DFT results

When MgAgCd2Te4 [Ama2] is calculated with PBEsol, the bulk modulus B$_0$ is 41 GPa. When Ta$_5$Sb [P-62m, No. 189] is calculated with WC (remark: doubtful: it includes the strain energy of another functional's geometry), the E$_f$ is 0.18 eV per atom. When AuAgCl$_5$ [C2/m, No. 12] is calculated with HSE06, the theoretical bandgap is 0.00 eV. We ran PET-OMat-S (machine-learned potential) on MnRu$_2$Li [R-3m, No. 166] (at p = 3 GPa) and found that its cell volume per atom is 12.0 Å^3/atom. When CdHgZn$_2$S$_4$ [P1, No. 1] is calculated with Stillinger-Weber (force field), the Voigt–Reuss–Hill shear modulus is 29.34 GPa, the VRH Young's modulus is 77.94 GPa, the highest phonon frequency at q = 0 for the cell used in the calculation is 449.3 cm⁻¹, the relative energy vs. I-4 ordering is 5.698 meV/atom, the isotropic Poisson ratio (VRH) is 0.328 and the longitudinal acoustic velocity (polycrystalline average) is 4.640 km s⁻¹. Experimentally, Li3PO4 (Pnma) has a volume of 9.89 Å³/atom (diffraction). We ran PET-OMAD-S (machine-learned potential) on lithium orthophosphate [Pnma, No. 62] and found that its cell volume per atom is 9.8 Å^3/atom. When CrPt$_5$P [P4/mmm, No. 123] (spiral order, spins rotating in 120° steps) is calculated with AM05, the near-Fermi-level density of states (DOS, window half-width ≈ 0.4 eV) is 0.804 states/eV per atom, the maximum atom-resolved spin moment is 2.955 μB and the energy relative to the ferromagnetically initialized state is 99.13 meV per Cr atom. When Ga$_2$Al$_2$BAs$_5$ [P1, No. 1] (P1 atomic arrangement with 63% mixed pairs) is calculated with PBEsol (remark: doubtful: it relaxed to a cell whose proportions differ from the given one's by over 8%), the E$_f$ is -0.21 eV per atom. We ran r2SCAN on SnGe$_4$Se$_3$Te$_2$ [I4mm, No. 107] ((110) biaxial strain, ε = +1%) and found that its cell volume per atom is 26.4 Å^3/atom. We ran r2SCAN on InAl4Sb4As [I-4] and found that its E$_f$ is -0.31 eV per atom. When Co (P63/mmc) is measured, the ordered moment is 1.71 μB (powder, for Co). We ran SOGGA on hcp Co [P63/mmc] (spins 90° spiral) and found that its near-Fermi-level density of states (DOS, window half-width ≈ 0.4 eV) is 1.661 states/eV per atom, its maximum atom-resolved spin moment is 1.293 μB and its energy relative to the state initialized with parallel spins is 122.1 meV per Co atom. We ran SevenNet-l3i5 (machine-learned potential) on La$_2$YCu$_3$O$_6$ [C2/m, No. 12] and found that its cell volume per atom is 17.5 Å^3/atom. When C$_{10}$H$_4$N$_2$S$_2$ [P-1, No. 2] (at p = 4 GPa) is calculated with TASK, the effective mass of electrons is 1.82 m_e. When AlB$_2$N$_2$Sb [P3m1, No. 156] (lattice parameters set to AlB$_2$N$_2$As values) is calculated with OFR2, the reflectivity R(λ = 589 nm) is 16.89 %, the RI at 589 nm is 1.695, the 589 nm extinction coefficient is 0.946, the RI at 193 nm is 2.859 and the 193 nm extinction coefficient is 1.286. We ran r2SCAN on YCuSTe [P21/c] (+0.75% shear strain between [010] and [100]) and found that its harmonic mean of the directional hole effective masses is 0.457 m_e, its total energy per atom referenced to zero strain is 0.140 meV/atom and its τ$_{shear}$ is 0.277 GPa. We ran r2SCAN on Ca3Mg2Cu2P4 [P-3m1] and found that its optical absorption threshold at 10 per micron is 2.202 eV, its reflectivity R(λ = 589 nm) is 36.72 %, its RI at 589 nm is 4.053, its 589 nm extinction coefficient is 0.291, its RI at 193 nm is 1.678 and its 193 nm extinction coefficient is 2.052. When K4HgP2 [R-3m] (+1% biaxial strain in the (11-20) plane) is calculated with PBEsol, the effective mass of electrons is 0.29 m_e. We ran SevenNet-l3i5 (machine-learned potential) on WNi7 [Fm-3m] (+0.8% uniaxial strain along [111]) and found that its total energy per atom referenced to zero strain is 0.729 meV/atom and its σ$_{uniaxial}$ (tensile > 0) is 2.593 GPa. Measurements on LaNiO3 (R-3c) find a volume of 11.30 Å³/atom (diffraction). We ran r2SCAN on LaNiO$_3$ [P4/mbm, No. 127] and found that its cell volume per atom is 11.2 Å^3/atom. When a 2D slab of ordered SnSe$_{0.5}$Te$_{0.5}$ is calculated with r2SCAN (remark: doubtful), the effective mass of electrons is 0.18 m_e. When SnPb$_3$ [Pmmn, No. 59] is calculated with r2SCAN, the near-Fermi-level density of states (DOS, window half-width ≈ 0.2 eV) is 0.215 states/eV per atom. When AlGaTa$_2$O$_8$ [Cm, No. 8] is calculated with HSE06, the E$_f$ is -2.83 eV per atom. We ran PET-OMat-S (machine-learned potential) on Ag$_2$CdPbS$_3$Te [Cm, No. 8] and found that its E$_f$ is -0.21 eV per atom. We ran r2SCAN on CrMoP8 [C2] and found that its theoretical bandgap is 0.00 eV.